Task: estimate the r2SCAN+rVV10 result for arsenic replacing tin in 2H-tin disulfide (1 of 9 replaced).
Answer: substitution energy 2.01 eV

Task: estimate the r2SCAN result for the (101) surface of CaScAu4 in P4/mmm (13.3 Å film).
Answer: ⟨dNN⟩ 2.874 Å, slab thickness between the outermost nuclei 12.11 Å and minimum interatomic distance 2.736 Å

Q: What does r2SCAN give for triclinic ordered FeSbSe0.5S0.5 in P-1?
A: The heat of formation is -0.20 eV atom⁻¹.

Task: estimate the MS-B86bl result for Ge substituting for Al in Sc2AlSi2 in P4/mbm (1 in 6).
Answer: average DOS within approximately ±0.4 eV of the Fermi level 0.406 states/eV per atom

Q: What does HSE06 give for orthorhombic MnPt5 in Cmmm?
A: The theoretical VBM–CBM gap is 0.00 eV.

Task: estimate the PET-MAD-S 1.6 (machine-learned potential) result for tetragonal YScPd2 in P4/mmm.
Answer: heat of formation -0.91 eV atom⁻¹

Q: What does PBEsol give for Y3Si4 in Cmcm?
A: The incompressibility is 84 GPa.

Q: What does r2SCAN+rVV10 give for WMoC2 in Imm2?
A: The average DOS within approximately ±0.2 eV of the Fermi level is 0.167 states/eV per atom.

Q: What does HSE06 give for the (11-20) surface of Ca2BiS in R-3m (6.0 Å film) (remark: doubtful: it includes the strain energy of another functional's geometry)?
A: The γ_surf is 0.70 J m-2.

Task: estimate the PBEsol result for the monoclinic ordered HgS0.6Se0.4 (100) surface in C2 (4.7 Å thick).
Answer: ⟨dNN⟩ 2.382 Å, slab thickness between the outermost nuclei 4.156 Å and minimum interatomic distance 2.335 Å

Task: estimate the HSE06 result for the trigonal ordered Mg0.25Zn0.75Se0.75Te0.25 (11-20) surface in P3m1 (6.2 Å thick).
Answer: γ_surf 0.32 J m-2

Q: What does HSE06 give for orthorhombic SrFe2In3 in Cmcm (remark: not the ground state)?
A: The average DOS within approximately ±0.4 eV of the Fermi level is 0.354 states/eV per atom, the spin polarisation near the Fermi level is -31.62 % and the max. atomic spin moment ms is 3.050 μ_B.

Q: What does HSE06 give for the cubic LaYPdCu (110) surface in F-43m (10.0 Å thick) (remark: doubtful: it includes the strain energy of another functional's geometry)?
A: The γ_surf is 0.81 J m-2.

Task: estimate the PET-OMat-S (machine-learned potential) result for the orthorhombic ZrNi5B2 (100) surface in Immm (8.4 Å thick).
Answer: γ_surf 2.33 J m-2

Task: estimate the PBEsol result for trigonal CoAuIn in P3m1.
Answer: incompressibility 140 GPa

Task: estimate the r2SCAN result for the tetragonal CaLaSe2 (001) surface in I41/amd (14.8 Å thick) (remark: doubtful: the k-mesh, or the interpolation on it, may be too coarse).
Answer: average DOS within approximately ±0.2 eV of the Fermi level 0.349 states/eV per atom

Q: What does PBEsol give for a neutral As vacancy (site 1 of 4) in In5Al3As4Sb4 in R3m (48-atom cell, from the pure elements) (remark: doubtful)?
A: The formation energy is 3.01 eV.

Q: What does optB88-vdW give for the tetragonal BaPdGe3 (100) surface in I4mm (9.1 Å thick)?
A: The workfunction is 3.83 eV.

Task: estimate the r2SCAN result for lead replacing gallium in tetragonal ordered In0.75Ga0.25P in P-4m2 (1 of 4 replaced).
Answer: lattice parameter along the a axis 4.141 Å, c-axis length 11.67 Å, average nearest-neighbor distance at the 4-coordinate dopant site 2.700 Å and ΔV_atom/V_atom 2.863 %

Q: What does r2SCAN+SOC give for Pt substituting for Ag in Y4AgIn in P4/mmm (1 in 4)?
A: The average DOS within approximately ±0.4 eV of the Fermi level is 1.115 states/eV per atom.

Task: estimate the SevenNet-l3i5+D3(BJ) (machine-learned potential) result for chalcopyrite silver aluminum sulfide in I-42d.
Answer: volume 20.9 Å³/atom
Measurements on AgAlS2 (I-42d) find a volume of 20.80 Å³/atom (diffraction).

Task: estimate the LDA result for a neutral vacant iridium site (9-fold site) in trigonal ScTiIr in P31m (27-atom host supercell).
Answer: average DOS within approximately ±0.4 eV of the Fermi level 1.121 states/eV per atom

Task: estimate the SevenNet-0 (machine-learned potential) result for triclinic ordered Ag2HgSnSe0.5S3.5 in P1.
Answer: volume 26.1 Å³/atom

Q: What does PBEsol give for hexagonal Ru5Pt in P-6m2?
A: The average DOS within approximately ±0.2 eV of the Fermi level is 0.908 states/eV per atom, the arithmetic mean of the Voigt and Reuss shear moduli is 170.5 GPa, the Young's modulus E in the Hill approximation is 437.0 GPa, the C11 is 589.8 GPa, the C12 is 206.8 GPa and the C13 is 198.9 GPa.